Compound & Symmetry & Case & lab value & Theory & K$_0$ [GPa] \\
\hline
intermetallic FeCoPt$_2$ & #65 & - & - & EAM (force field) & 224 \\
lithium indium tungsten oxide LiInW$_2$O$_8$ & #3 & - & - & PET-OMAD-S+D3(BJ) (machine-learned potential) & 117 \\
barium ruthenium lead oxide Ba$_2$RuPbO$_6$ & #123 & - & - & MACE-MPA-0 (machine-learned potential) & 100 \\
In2SeS & P21/m & - & - & PBE+D3(BJ) & 33 \\
intermetallic LiRhIn$_2$ & #225 & - & - & DFT (PBEsol) & 105 \\
Sn & #139 & - & Sn (I41/amd): bulk modulus 52.9 GPa & PET-OMAD-S (machine-learned potential) & 37 \\
intermetallic W$_6$CoCu & #200 & - & - & MACE-MPA-0 (machine-learned potential) & 244 \\
SrBaOS & #123 & - & - & MACE-MPA-0+D3(BJ) (machine-learned potential) & 55 \\
Al$_2$NP & #156 & using the Ga$_2$NP cell parameters & - & DFT (PBE) & 88 \\
iron cobalt boride Fe$_3$CoB$_4$ & #6 & - & - & PET-OMat-S (machine-learned potential) & 263 \\
MgZrTa2O8 & Cm & - & - & SevenNet-0+D3(BJ) (machine-learned potential) & 97 \\
ordered Al$_{0.5}$In$_{0.5}$GaO$_{3}$ & P-3m1 & - & - & SevenNet-l3i5+D3(BJ) (machine-learned potential) & 192 \\
NbW2GeSi5 & Cm & - & - & PET-OMat-S (machine-learned potential) & 191 \\
L12 Ni$_3$Pd & - & - & - & EAM (force field) & 157 \\
yttrium indium nitride Y$_2$InN$_3$ & #139 & - & - & DFT (PBEsol) & 168 \\
TiAlC2 & P4/mmm & - & - & PET-OMAD-S (machine-learned potential) & 255 \\
PbHf2W2S6 & P4/mmm & - & - & PET-OMAD-S (machine-learned potential) & 103 \\
yttrium aluminum nitride YAlN$_2$ & #123 & - & - & AM05 & 182 \\
Fe7Pt8Mn & Cmmm & - & - & SevenNet-0 (machine-learned potential) & 156 \\
tantalum niobium carbide Ta$_2$Nb$_3$C$_5$ & #166 & - & - & PET-OMAD-S (machine-learned potential) & 285 \\
Ge3Si3N8 & R3 & - & - & MACE-MPA-0+D3(BJ) (machine-learned potential) & 224 \\
intermetallic MnFeNi$_2$ & #119 & - & - & PET-OMat-S (machine-learned potential) & 53 \\
PtCoGeSi & P21/m & - & - & PET-OMat-S (machine-learned potential) & 163 \\
cadmium sulfide CdS & #216 & using the CdSe cell parameters & unstrained CdS (P63mc): bulk modulus 62 GPa & PW91 & 29 \\
niobium nitride NbN & #225 & - & bulk modulus 348 GPa & DFT (PBEsol) & 335 \\
intermetallic Hf$_3$Ru$_2$ & #176 & - & - & DFT (PBE) & 146 \\
NbTaC2 & P4/mmm & - & - & r2SCAN meta-GGA & 325 \\
Sn$_2$CaCdCu$_4$S$_8$ & #111 & - & - & PET-OMat-S (machine-learned potential) & 60 \\
FePd3Ni3Al & P-4m2 & - & - & EAM (force field) & 133 \\
rock-salt TaC & Fm-3m & - & bulk modulus 283 GPa (rock salt, single crystal, from measured single-crystal elastic constants) & r2SCAN meta-GGA & 341 \\
fcc Ti & - & - & Ti (α (hcp), P63/mmc): bulk modulus 108.4 GPa (293 K) & DFT-LDA & 123 \\
ScIn2YN4 & P3m1 & - & - & DFT (PBEsol) & 118 \\